{"compound": "tetragonal BSbO4", "space_group": "No. 141", "method": "GGA-PBEsol", "single-crystal elastic constant C13 [GPa]": 161.0, "single-crystal elastic constant C33 [GPa]": 576.6, "single-crystal elastic constant C44 [GPa]": 130.4, "Voigt-Reuss-Hill Poisson ratio ν_VRH": 0.263, "polycrystalline longitudinal elastic wave velocity vl [km s⁻¹]": 8.027, "transverse acoustic velocity vT in polycrystalline form [km s⁻¹]": 4.552}
{"compound": "tetragonal CdI2", "space_group": "No. 137", "system": "in the HgI2 lattice", "measured": "unstrained CdI2 (CdI2 type, P-3m1): Poisson's ratio = 0.305 (298 K, Hill average from single-crystal constants, Brillouin scattering)", "method": "rVV10", "single-crystal elastic constant C13 [GPa]": 14.14, "single-crystal elastic constant C33 [GPa]": 19.11, "single-crystal elastic constant C44 [GPa]": 8.54, "Voigt-Reuss-Hill Poisson ratio ν_VRH": 0.338}
{"compound": "wurtzite BP", "measured": "BP (F-43m): Poisson's ratio = 0.19; BP (sphalerite, F-43m): microindentation hardness = 3700 kgf/mm²", "method": "GGA-PBE", "single-crystal elastic constant C13 [GPa]": 22.85, "single-crystal elastic constant C33 [GPa]": 451.1, "single-crystal elastic constant C44 [GPa]": 134.6, "Voigt-Reuss-Hill Poisson ratio ν_VRH": 0.124, "Vickers hardness HV from an empirical formula [GPa]": 24.61, "polycrystalline longitudinal elastic wave velocity vl [km s⁻¹]": 11.34}
{"compound": "rhombohedral TaLi2AsO6", "space_group": "No. 148", "method": "GGA-PBE", "single-crystal elastic constant C13 [GPa]": 115.7, "single-crystal elastic constant C33 [GPa]": 294.0, "single-crystal elastic constant C44 [GPa]": 133.5, "Voigt-Reuss-Hill Poisson ratio ν_VRH": 0.217, "polycrystalline longitudinal elastic wave velocity vl [km s⁻¹]": 7.108, "transverse acoustic velocity vT in polycrystalline form [km s⁻¹]": 4.272}
{"compound": "hexagonal ZnO", "space_group": "No. 186", "measured": "ZnO (wurtzite, P63mc): transverse speed of sound = 2945 m/s; ZnO (zincite, P63mc): Poisson's ratio = 0.357 (polycrystal, 298 K, 99% dense, ultrasonic interferometry), longitudinal speed of sound = 6.4 km/s", "method": "r²SCAN", "single-crystal elastic constant C13 [GPa]": 107.6, "single-crystal elastic constant C33 [GPa]": 234.3, "single-crystal elastic constant C44 [GPa]": 36.20, "Voigt-Reuss-Hill Poisson ratio ν_VRH": 0.373, "polycrystalline longitudinal elastic wave velocity vl [km s⁻¹]": 5.989, "transverse acoustic velocity vT in polycrystalline form [km s⁻¹]": 2.692}
{"compound": "GaBP2", "space_group": "P-4m2", "method": "GGA-PBE", "single-crystal elastic constant C13 [GPa]": 64.87, "single-crystal elastic constant C33 [GPa]": 217.5, "single-crystal elastic constant C44 [GPa]": 96.76}
{"compound": "hexagonal SbB2N3", "space_group": "No. 193", "method": "rev-vdW-DF2", "single-crystal elastic constant C13 [GPa]": -8.37, "single-crystal elastic constant C33 [GPa]": 134.4, "single-crystal elastic constant C44 [GPa]": 18.37}
{"compound": "TiSeTe", "space_group": "P3m1", "method": "PBE+D3(BJ)", "single-crystal elastic constant C13 [GPa]": 17.20, "single-crystal elastic constant C33 [GPa]": 55.00, "single-crystal elastic constant C44 [GPa]": 21.74, "Voigt-Reuss-Hill Poisson ratio ν_VRH": 0.222}
{"compound": "tetragonal InTi", "space_group": "No. 123", "method": "GGA-PBEsol", "single-crystal elastic constant C13 [GPa]": 81.37, "single-crystal elastic constant C33 [GPa]": 157.8, "single-crystal elastic constant C44 [GPa]": 90.30, "Voigt-Reuss-Hill Poisson ratio ν_VRH": 0.261, "polycrystalline longitudinal elastic wave velocity vl [km s⁻¹]": 5.117, "transverse acoustic velocity vT in polycrystalline form [km s⁻¹]": 2.911}
{"compound": "trigonal ordered MgSe0.75Te0.25", "space_group": "No. 156", "method": "GGA-PBEsol", "single-crystal elastic constant C13 [GPa]": 32.78, "single-crystal elastic constant C33 [GPa]": 63.33, "single-crystal elastic constant C44 [GPa]": 12.16, "Voigt-Reuss-Hill Poisson ratio ν_VRH": 0.362, "polycrystalline longitudinal elastic wave velocity vl [km s⁻¹]": 4.243, "transverse acoustic velocity vT in polycrystalline form [km s⁻¹]": 1.971}
{"compound": "trigonal ordered CuIn0.5Ga0.5O2", "space_group": "No. 164", "system": "in the Cu2InAlO4 lattice", "method": "GGA-PBEsol", "remark": "doubtful", "single-crystal elastic constant C13 [GPa]": 147.0, "single-crystal elastic constant C33 [GPa]": 500.3}
{"compound": "tetragonal ordered Cd0.5Hg0.5Br2", "space_group": "No. 115", "method": "DFT-LDA", "single-crystal elastic constant C13 [GPa]": 17.55, "single-crystal elastic constant C33 [GPa]": 20.05, "single-crystal elastic constant C44 [GPa]": 6.52}
{"compound": "trigonal ordered ZnSe0.5Te0.5", "space_group": "No. 156", "method": "GGA-PBE", "single-crystal elastic constant C13 [GPa]": 26.21, "single-crystal elastic constant C33 [GPa]": 95.84, "single-crystal elastic constant C44 [GPa]": 19.77, "Voigt-Reuss-Hill Poisson ratio ν_VRH": 0.290, "polycrystalline longitudinal elastic wave velocity vl [km s⁻¹]": 3.878, "transverse acoustic velocity vT in polycrystalline form [km s⁻¹]": 2.109}
{"compound": "bct Sn", "space_group": "I4/mmm", "measured": "Sn (I41/amd): longitudinal speed of sound = 3.32 km/s (polycrystal, 295 K), transverse speed of sound = 1.67 km/s (polycrystal, 295 K); Sn (tetragonal, I41/amd): Poisson's ratio = 0.33 (298 K)", "method": "DFT-LDA", "single-crystal elastic constant C13 [GPa]": 56.41, "single-crystal elastic constant C33 [GPa]": 53.46, "single-crystal elastic constant C44 [GPa]": 23.51, "Voigt-Reuss-Hill Poisson ratio ν_VRH": 0.430, "polycrystalline longitudinal elastic wave velocity vl [km s⁻¹]": 2.933, "transverse acoustic velocity vT in polycrystalline form [km s⁻¹]": 1.026}
{"compound": "tetragonal Cs2FCl", "space_group": "No. 127", "method": "vdW-DF-C09", "single-crystal elastic constant C13 [GPa]": 12.25, "single-crystal elastic constant C33 [GPa]": 54.26, "single-crystal elastic constant C44 [GPa]": 10.09, "Voigt-Reuss-Hill Poisson ratio ν_VRH": 0.280, "polycrystalline longitudinal elastic wave velocity vl [km s⁻¹]": 2.967, "transverse acoustic velocity vT in polycrystalline form [km s⁻¹]": 1.640}
{"compound": "tetragonal NiLi2H4", "space_group": "No. 139", "method": "GGA-PBE", "single-crystal elastic constant C13 [GPa]": 2.92, "single-crystal elastic constant C33 [GPa]": 76.07, "single-crystal elastic constant C44 [GPa]": 4.66, "Voigt-Reuss-Hill Poisson ratio ν_VRH": 0.298, "polycrystalline longitudinal elastic wave velocity vl [km s⁻¹]": 4.786, "transverse acoustic velocity vT in polycrystalline form [km s⁻¹]": 2.569}
{"compound": "rhombohedral ordered Sn0.2Si0.8C", "space_group": "No. 160", "method": "GFN1-xTB (tight binding)", "single-crystal elastic constant C13 [GPa]": 81.38, "single-crystal elastic constant C33 [GPa]": 421.2, "single-crystal elastic constant C44 [GPa]": 93.30}
{"compound": "tetragonal B2Te5", "space_group": "No. 87", "method": "GGA-PBE", "single-crystal elastic constant C13 [GPa]": 6.82, "single-crystal elastic constant C33 [GPa]": 100.2, "single-crystal elastic constant C44 [GPa]": 14.58, "Voigt-Reuss-Hill Poisson ratio ν_VRH": 0.117, "polycrystalline longitudinal elastic wave velocity vl [km s⁻¹]": 2.759, "transverse acoustic velocity vT in polycrystalline form [km s⁻¹]": 1.817}
{"compound": "hexagonal CuS", "space_group": "No. 186", "method": "GGA-PBEsol", "single-crystal elastic constant C13 [GPa]": 83.03, "single-crystal elastic constant C33 [GPa]": 165.7, "single-crystal elastic constant C44 [GPa]": 20.98}
{"compound": "tetragonal HfGeO4", "space_group": "No. 119", "method": "GGA-PBEsol", "single-crystal elastic constant C13 [GPa]": 140.9, "single-crystal elastic constant C33 [GPa]": 261.5, "single-crystal elastic constant C44 [GPa]": 44.81, "Voigt-Reuss-Hill Poisson ratio ν_VRH": 0.355, "polycrystalline longitudinal elastic wave velocity vl [km s⁻¹]": 6.134, "transverse acoustic velocity vT in polycrystalline form [km s⁻¹]": 2.909}
{"compound": "YAlN2", "space_group": "R-3m", "method": "GGA-PBEsol", "single-crystal elastic constant C13 [GPa]": 97.39, "single-crystal elastic constant C33 [GPa]": 419.3, "single-crystal elastic constant C44 [GPa]": 107.8, "Voigt-Reuss-Hill Poisson ratio ν_VRH": 0.282, "polycrystalline longitudinal elastic wave velocity vl [km s⁻¹]": 7.934, "transverse acoustic velocity vT in polycrystalline form [km s⁻¹]": 4.373}
{"compound": "trigonal ZnCd2SeTe2", "space_group": "No. 156", "method": "GGA-PBE", "single-crystal elastic constant C13 [GPa]": 27.86, "single-crystal elastic constant C33 [GPa]": 71.01, "single-crystal elastic constant C44 [GPa]": 11.60, "Voigt-Reuss-Hill Poisson ratio ν_VRH": 0.344, "polycrystalline longitudinal elastic wave velocity vl [km s⁻¹]": 3.364, "transverse acoustic velocity vT in polycrystalline form [km s⁻¹]": 1.641}
{"compound": "rhombohedral Hf2BiNaO6", "space_group": "No. 146", "method": "GGA-PBEsol", "single-crystal elastic constant C13 [GPa]": 71.07, "single-crystal elastic constant C33 [GPa]": 176.3, "single-crystal elastic constant C44 [GPa]": 71.26, "Voigt-Reuss-Hill Poisson ratio ν_VRH": 0.262, "polycrystalline longitudinal elastic wave velocity vl [km s⁻¹]": 5.019, "transverse acoustic velocity vT in polycrystalline form [km s⁻¹]": 2.852}
{"compound": "tetragonal ordered Hf0.5Zr0.5N", "space_group": "No. 123", "method": "GGA-PBE", "single-crystal elastic constant C13 [GPa]": 108.8, "single-crystal elastic constant C33 [GPa]": 540.0, "single-crystal elastic constant C44 [GPa]": 117.0, "Voigt-Reuss-Hill Poisson ratio ν_VRH": 0.250, "polycrystalline longitudinal elastic wave velocity vl [km s⁻¹]": 6.605, "transverse acoustic velocity vT in polycrystalline form [km s⁻¹]": 3.811}
{"compound": "tetragonal ordered Nb0.5Ta0.5C", "space_group": "No. 123", "method": "GGA-PBE", "single-crystal elastic constant C13 [GPa]": 129.4, "single-crystal elastic constant C33 [GPa]": 684.2, "single-crystal elastic constant C44 [GPa]": 172.2, "Voigt-Reuss-Hill Poisson ratio ν_VRH": 0.222, "polycrystalline longitudinal elastic wave velocity vl [km s⁻¹]": 7.381, "transverse acoustic velocity vT in polycrystalline form [km s⁻¹]": 4.415}
{"compound": "hexagonal ordered InGa0.5Al0.5O3", "space_group": "No. 187", "method": "PBE+D3(BJ)", "single-crystal elastic constant C13 [GPa]": 121.0, "single-crystal elastic constant C33 [GPa]": 273.6, "single-crystal elastic constant C44 [GPa]": 93.04, "Voigt-Reuss-Hill Poisson ratio ν_VRH": 0.307, "polycrystalline longitudinal elastic wave velocity vl [km s⁻¹]": 6.747, "transverse acoustic velocity vT in polycrystalline form [km s⁻¹]": 3.560}
{"compound": "rhombohedral BAlAsSb", "space_group": "No. 160", "method": "DFT-LDA", "single-crystal elastic constant C13 [GPa]": 36.23, "single-crystal elastic constant C33 [GPa]": 199.4, "single-crystal elastic constant C44 [GPa]": 48.22}
{"compound": "hexagonal ordered W0.5Mo0.5SeTe", "space_group": "No. 187", "method": "PBE+D3(BJ)", "single-crystal elastic constant C13 [GPa]": 15.12, "single-crystal elastic constant C33 [GPa]": 70.92, "single-crystal elastic constant C44 [GPa]": 27.45, "Voigt-Reuss-Hill Poisson ratio ν_VRH": 0.183}
{"compound": "trigonal Al3P2As", "space_group": "No. 156", "method": "DFT-LDA", "single-crystal elastic constant C13 [GPa]": 45.27, "single-crystal elastic constant C33 [GPa]": 163.0, "single-crystal elastic constant C44 [GPa]": 39.44}
{"compound": "tetragonal ZnAgPt2", "space_group": "No. 123", "method": "GGA-PBE", "single-crystal elastic constant C13 [GPa]": 141.4, "single-crystal elastic constant C33 [GPa]": 188.2, "single-crystal elastic constant C44 [GPa]": 62.70, "Voigt-Reuss-Hill Poisson ratio ν_VRH": 0.360, "polycrystalline longitudinal elastic wave velocity vl [km s⁻¹]": 3.908, "transverse acoustic velocity vT in polycrystalline form [km s⁻¹]": 1.825}
{"compound": "trigonal Hf3S5Se", "space_group": "No. 156", "method": "PBE+D3(BJ)", "single-crystal elastic constant C13 [GPa]": 8.58, "single-crystal elastic constant C33 [GPa]": 44.64, "single-crystal elastic constant C44 [GPa]": 12.45, "Voigt-Reuss-Hill Poisson ratio ν_VRH": 0.212}
{"compound": "hexagonal SnAlBa", "space_group": "No. 187", "method": "r²SCAN", "single-crystal elastic constant C13 [GPa]": 18.29, "single-crystal elastic constant C33 [GPa]": 59.18, "single-crystal elastic constant C44 [GPa]": 29.78, "Voigt-Reuss-Hill Poisson ratio ν_VRH": 0.200, "polycrystalline longitudinal elastic wave velocity vl [km s⁻¹]": 4.129, "transverse acoustic velocity vT in polycrystalline form [km s⁻¹]": 2.528}